Simulation summary

When orthorhombic SrLa3MgCoO8 in Amm2 is calculated with r2SCAN+U, the largest local moment is 2.96 Bohr magnetons and the μ0M is 0.25 T. We ran DFT-r2SCAN on tetragonal Fe2Pt4Si in P4/mmm and found that its largest local moment is 3.38 Bohr magnetons, its μ0M is 0.82 T, its magnitude of the spin polarisation P at the Fermi energy is 35 % and its FM stabilisation energy against the most favourable competing order is 25 meV per magnetic atom. When tetragonal Mn3MoN4 in I-42m is calculated with DFT-r2SCAN, the formation energy per atom is -0.60 eV/atom. When orthorhombic LiMoO2(AsO4) in Pna21 is calculated with r2SCAN+rVV10, the volume per atom is 11.2 Å3/atom. Experiment gives it a volume of 11.39 Å³/atom (diffraction). When DyInTe2 in R-3m is calculated with r2SCAN+rVV10, the crystal density is 6.69 g/cm³ and the total density of states (TDOS) at EF is 0.021 per eV per atom. When a (001)-oriented tetragonal CsRuIrAs2 surface in I-4m2 (slab: large) is calculated with the study of adsorption in BEEF-vdW (on RPBE's structures), the BEEF-vdW uncertainty in the adsorption energy of CO is 0.12 eV. When tetragonal Mg31Zn8GeO40 in P4/m is calculated with DFT-r2SCAN, the G-modulus is 115 GPa and the Young's modulus is 282 GPa. We ran a learned potential, on a structure that the potential relaxed and DFT didn't on triclinic NaLiSi4O9 in P-1 and found that its volume of the MLFF-optimized structure without DFT optimization is 13.25 Å3/atom, its E_f (MLIP energy and geometry, not DFT-relaxed) is -2.984 eV/atom and its MLP-predicted formation energy with respect to competing phases for a structure relaxed by the MLP only, without DFT is 46 meV atom⁻¹. When Cd4BeTe5 in I-4 is calculated with r2SCAN+rVV10, the crystal density is 5.74 g/cm³, the formation energy with respect to competing phases is 11 meV atom⁻¹ and the crystal binding energy relative to isolated atoms is 2.65 eV/atom. When hexagonal KTi3Mo10S26 in P63/m is calculated with DFT-r2SCAN, the compression modulus is 25 GPa. When a (10-12)-oriented hexagonal Sm2BiSb surface in P63/mmc is calculated with DFT-r2SCAN, the γ_surf is 0.93 J m⁻². We ran DFT-r2SCAN on cubic Ho5Sc3Ir2Al2 in F-43m (remark: 4f levels left out) and found that its theoretical band gap is 0.00 eV. When AgAuSc2O4 in P-6m2 is calculated with DFT-HSE06, the formation energy per atom is -2.35 eV/atom. We ran DFT-r2SCAN on a (101)-oriented tetragonal Li7AgGa8Te16 surface in P-4 and found that its γ_surf is 0.47 J m⁻². We ran r2SCAN+rVV10 on a (110)-oriented tetragonal PbSn4O10 surface in P42/mnm and found that its depth of the valence band maximum below the vacuum level in semilocal DFT is 8.02 eV and its EA (semi-local DFT) is 6.96 eV. We ran phonons at Γ and the response to a field (r2SCAN+D4) on monoclinic Lu6Y4Te15 in C2/m (temperature: 300, carriers: electrons, doping: 19) and found that its ε_static as supplied to AMSET is 14.4 and its effective polar optical phonon energy ħω_po is 20 meV. When triclinic La10Mg4Sn5O30 in P-1 is calculated with DFT-r2SCAN (remark: the magnetic order is undecided), the magnetic moment per atom is 0.00 μB/atom. When KIrO4 in I41/a is calculated with DFT-r2SCAN, the first-stage gravimetric O2 release capacity is 5.4 %. We ran DFT-r2SCAN on trigonal Mo3N3H in P321 and found that its crystal density is 8.14 g/cm³, its crystal binding energy relative to isolated atoms is 5.19 eV/atom and its total density of states (TDOS) at EF is 0.39 per eV per atom. When tetragonal CuBe4O5 in P42/mmc is calculated with r2SCAN+U, the volume per atom is 7.6 Å3/atom. We ran DFT-HSE06 on triclinic Mg2FeRu(P2O7)2 in P-1 and found that its theoretical band gap is 2.91 eV. When orthorhombic MgCdZn2Te2Se2 in P21212 is calculated with DFT-r2SCAN, the crystal density is 5.03 g/cm³, the formation energy with respect to competing phases is 64 meV atom⁻¹ and the crystal binding energy relative to isolated atoms is 2.71 eV/atom. When triclinic NiGa15AlSn7O40 in P1 is calculated with r2SCANh, the magnetic moment per atom is 0.00 μB/atom. We ran r2SCAN+rVV10 on trigonal Na2Hf6P3Te6 in P-31m and found that its theoretical band gap is 0.00 eV. We ran r2SCAN+rVV10 on a (001)-oriented triclinic NiNbF8 surface in P-1 and found that its depth of the valence band maximum below the vacuum level in semilocal DFT is 8.92 eV and its EA (semi-local DFT) is 8.12 eV. When CsGdF4 in Pnma is calculated with DFT-r2SCAN (remark: with most of the surface rearranged), the Wulff-shape surface energy Σγ_hkl A_hkl/ΣA_hkl is 0.35 J m⁻², the particle flatness (Wulff model) is 1.05, the ECS sphericity is 0.92 and the energy of formation for a particle 5 nanometres in size is -3.868 eV/atom. We ran DFT-r2SCAN on a hydrogen interstitial defect in orthorhombic PdInSb in Aem2 and found that its interstitial hydrogen binding energy is -0.82 eV, its relaxation volume of one H interstitial is 7.5 Å³ and its M_tot(host cell + one H atom) − M_tot(host cell) is 0.00 Bohr magnetons. When monoclinic ordered In0.5Al0.5S in C2/c is calculated with r2SCAN+rVV10, the volume per atom is 24.5 Å3/atom. When RbBaBiF6 in Cm is calculated with a learned potential, on a structure that the potential relaxed and DFT didn't, the volume of the MLFF-optimized structure without DFT optimization is 18.28 Å3/atom, the E_f (MLIP energy and geometry, not DFT-relaxed) is -3.127 eV/atom and the MLP-predicted formation energy with respect to competing phases for a structure relaxed by the MLP only, without DFT is 23 meV atom⁻¹. We ran DFT-r2SCAN on orthorhombic Ac2PtSn6 in Cmmm and found that its crystal density is 8.53 g/cm³, its formation energy with respect to competing phases is 30 meV atom⁻¹, its crystal binding energy relative to isolated atoms is 4.20 eV/atom and its total density of states (TDOS) at EF is 0.35 per eV per atom. We ran DFT-r2SCAN on orthorhombic zirconium monosilicide in Immm and found that its volume per atom is 17.9 Å3/atom. Experimentally, ZrSi (Cmcm) has a volume of 17.49 Å³/atom (diffraction). When cubic Ni17Al12Si20 in I-43m is calculated with DFT-r2SCAN, the theoretical band gap is 0.00 eV.